First-principles data

crystal, symmetry, system, functional, remark, result, lab value
wurtzite LiF, -, -, GGA-PBE, -, mean atomic volume 10.3 Å³/atom, LiF (Fm-3m): volume = 8.17 Å³/atom (diffraction)
beta′-NbRu, -, -, GGA-PBEsol, -, electronic density of states near the Fermi level (within about 0.2 eV) 1.154 states/eV per atom; average electron speed at the Fermi level 4.680 10⁵ m/s, -
PbSiC2, "P3m1, trigonal", using the SnSiC2 cell parameters, GGA-PBEsol, doubtful, average high-frequency dielectric constant 9.709; orientationally averaged refractive index in the long-wavelength limit 3.116, -
TiO2, "Fd-3m, cubic", -1.2% biaxial strain parallel to (001), GFN1-xTB (tight binding), -, E_strain 1.098 meV/atom; average in-plane stress (σxx + σyy)/2 (tensile > 0) -0.698 GPa, -
AlTaSe4, I41md, -, GGA-PBEsol, -, mean atomic volume 22.8 Å³/atom, -
ZnNSe3, C2/m, at 4.5 GPa, PBE+D3(BJ), -, electronic density of states near the Fermi level (within about 0.2 eV) 0.246 states/eV per atom, -
W5Ge3Si7, Fmm2, -, PET-MAD-S 1.6 (machine-learned potential), -, bulk elastic modulus 192 GPa, -
ZrVSi2, "R-3m, rhombohedral", -, PET-MAD-S 1.6 (machine-learned potential), doubtful: it relaxed to a cell whose proportions differ from the given one's by over 8%, C44 118.4 GPa; VRH Poisson's ratio 0.246; longitudinal acoustic velocity (polycrystalline average) 7.009 km/s; polycrystalline transverse sound velocity 4.067 km/s; θD from the mean sound velocity 525.0 K, -
Ta4GeAlC2, "P-6m2, hexagonal", -, SevenNet-l3i5 (machine-learned potential), -, C44 85.28 GPa, -
AlN, "F-43m, cubic", -, GW (G₀W₀@PBE), -, calculated smallest valence-to-conduction band gap at the same k-point 5.576 eV, "AlN (F-43m): smallest direct gap = 5.93 eV (film, spectroscopic ellipsometry)"
cubic PbTiO3, -, -, GGA-PBE, without LO-TO splitting, maximum zone-center phonon frequency (no LO-TO splitting) 462 cm-1, "PbTiO3 (tetragonal perovskite, P4mm): highest zone-centre phonon = 626.8 cm⁻¹ (ceramic, 300 K, unpolarised Raman)"
RuSi, "P6_3/mmc, hexagonal", -, GGA-PBEsol, -, formation energy -0.40 eV per atom, RuSi (phase not stated): formation enthalpy = -67 kJ/mol (298 K)
YScBN3, "Imm2, orthorhombic", -, rSCAN, -, calculated smallest valence-to-conduction band gap at the same k-point 1.149 eV, -
Ge3HfTi2O9, "P4mm, tetragonal", -, rVV10, -, calculated smallest valence-to-conduction band gap at the same k-point 2.649 eV, -
GaB5N3P3, "P-6m2, hexagonal", under an applied pressure of 2 GPa, DFT-LDA, -, calculated smallest valence-to-conduction band gap at the same k-point 0.525 eV, -
Nb4AlTe8, F-43m, +3% biaxial strain in the (111) plane, rev-vdW-DF2, -, electronic density of states near the Fermi level (within about 0.4 eV) 0.545 states/eV per atom, -
Ba3Ti2SnO9, "Amm2, orthorhombic", -, SevenNet-l3i5 (machine-learned potential), -, formation energy -2.78 eV per atom, -
B3 ZnO, -, -, GGA-PBE, -, formation energy -1.43 eV per atom, "ZnO (zincite, P63mc): formation enthalpy = -348.28 kJ/mol (298 K)"
In2AlSb3, "P3m1, trigonal", -, PBE0, -, calculated VBM–CBM gap 1.76 eV, -
Sn3S4Se2, "Cm, monoclinic", -2.25% biaxial strain parallel to (001), PBE+D3(BJ), -, distance from Se to its farthest first-shell neighbor 2.687 Å; ε⊥ (normal to the (001) plane) 1.990 %, -
RuPtGa2, "P4/mmm, tetragonal", -, PET-OMat-S (machine-learned potential), -, formation energy -0.45 eV per atom, -
CsI, Fm-3m, +3% biaxial strain in the (001) plane, HSE06@PBE, -, calculated VBM–CBM gap 4.78 eV, "CsI (B2 (CsCl type), Pm-3m): band gap = 6.4 eV (at zero pressure)"
KYHf2S6, Amm2, -, PBE0@PBE, -, calculated smallest valence-to-conduction band gap at the same k-point 2.913 eV, -
GaAl2N2P, "P2_1, monoclinic", +2% axial strain in the [100] direction, GGA-PBE, -, mean atomic volume 13.8 Å³/atom, -